compound, symmetry, system, functional, remark, result, measured
Ta2NbCN2, No. 46, -, PET-OMat-S (machine-learned potential), -, average volume per atom 12 Å³ per atom, -
NbWS4, -, "sheet, +2% biaxial strain in its plane", CHGNet 0.3.0 (machine-learned potential), -, E_strained − E_unstrained 7.800 meV atom⁻¹; mean in-plane 2D stress (positive = tensile) 2.013 N/m, -
Mg2GeTiO6, P4/mmm, -, PBEsol, -, average volume per atom 11 Å³ per atom, -
ZrN (zirconium(III) nitride), No. 194, biaxially strained by -3% in the (0001) plane, PBEsol, -, "density of states N(E) averaged over approximately E_F ± 0.2 eV 0.293 states/eV per atom; E_strained − E_unstrained 40.65 meV atom⁻¹; average in-plane normal stress (+ tensile, − compressive) -18.67 GPa", -
MoN, P63/mmc, -, PBEsol, -, E_form -0.6 eV per atom, MoN (phase not stated): formation enthalpy = -17 kcal/mol
Sn2S3O12, No. 148, "(0001) plane strained biaxially by -3%, remaining dimensions unchanged", HSE06@PBE, -, calculated bandgap 4.4 eV, -
LaTaO4 (lanthanum orthotantalate), No. 15, -, PET-OMat-S (machine-learned potential), -, lowest ω_opt(Γ) (< 0 if imaginary) 93.62 cm-1, -
BiTaSe4, -, two-dimensional (2D) nanosheet, LDA (VWN), -, density of states N(E) averaged over approximately E_F ± 0.2 eV 0.307 states/eV per atom, -
Co8Si3Ge, Pm, -, PBEsol, -, unit-cell parameter a 4.845 Å; lattice parameter b 3.692 Å; lattice parameter c 7.017 Å; mass density 8.314 g/cc; average nearest-neighbor distance ⟨d_NN⟩ 2.294 Å; conventional-cell β 90.13 deg, -
CoSe (cobalt monoselenide), No. 63, biaxially strained by +2% in the (001) plane, RPBE, -, net magnetization 0.0 μB per atom, -
Al3V3N8, No. 6, -, PBEsol, doubtful, electron band mass 2.36 m₀, -
Fe3CoPd3, No. 8, -, PBEsol, -, net magnetization 1.6 μB per atom, -
marcasite-type osmium diantimonide, -, uniaxially strained by -1% along [100], PET-OMat-S (machine-learned potential), without LO-TO splitting, maximum zone-center phonon frequency (no LO-TO splitting) 228 cm-1, -
KLaHf2O6, Pmm2, -, PBEsol, -, calculated bandgap 3.5 eV, -
CsAg2I3, No. 63, -, SevenNet-0 (machine-learned potential), -, average volume per atom 44 Å³ per atom, CsAg2I3 (Pnma): volume = 39.52 Å³/atom (diffraction)
MgCeLuGe2, No. 65, -, r²SCAN, -, density of states N(E) averaged over approximately E_F ± 0.2 eV 0.814 states/eV per atom; spin polarization ratio near the Fermi energy 63.41 %; highest spin magnetic moment among all atomic sites 0.753 μ_B, -
Li2Pt7Pd7, No. 5, biaxially strained by +0.5% in the (001) plane, PBEsol, -, longest center-to-vertex distance in the Pd coordination polyhedron 2.748 Å; strain perpendicular to the (001) plane -0.407 %, -
NiAuSn2, No. 164, at the lattice parameters of PtAuSn2, PBEsol, -, density of states N(E) averaged over approximately E_F ± 0.2 eV 0.519 states/eV per atom; average electron speed at the Fermi level 6.627 10⁵ m/s, -
YFeCu, No. 74, -, PBE, -, unit-cell parameter a 5.071 Å; lattice parameter b 5.166 Å; lattice parameter c 7.546 Å; mass density 7.000 g/cc; average nearest-neighbor distance ⟨d_NN⟩ 2.702 Å; shortest Y–X distance (X in the first shell) 2.988 Å, -
SnSiO4, P-6m2, on the lattice of GeSiO4, LAK, -, calculated bandgap 4.5 eV, -
cubic perovskite barium metatitanate, -, uniaxially strained by -1% along [001], PBEsol+U, -, electron band mass 0.62 m₀, "unstrained BaTiO3 (phase not stated): electron mass = 10 m_e (smallest effective mass, slightly oxygen-deficient)"
Ru2PtNiAl4, No. 123, -, MACE-MPA-0 (machine-learned potential), -, average volume per atom 13 Å³ per atom, -
CsNS, No. 38, -, LDA, -, density of states N(E) averaged over approximately E_F ± 0.2 eV 0.828 states/eV per atom; average electron speed at the Fermi level 3.306 10⁵ m/s, -
ZnTe, F-43m, -0.5% biaxial strain in the (001) plane, PBE, -, mass density 5.464 g/cc; average nearest-neighbor distance ⟨d_NN⟩ 2.671 Å; shortest Zn–X distance (X in the first shell) 2.671 Å; longest center-to-vertex distance in the Zn coordination polyhedron 2.671 Å; strain perpendicular to the (001) plane 0.545 %, unstrained ZnTe (F-43m): density = 5.64 g/cm³ (300 K)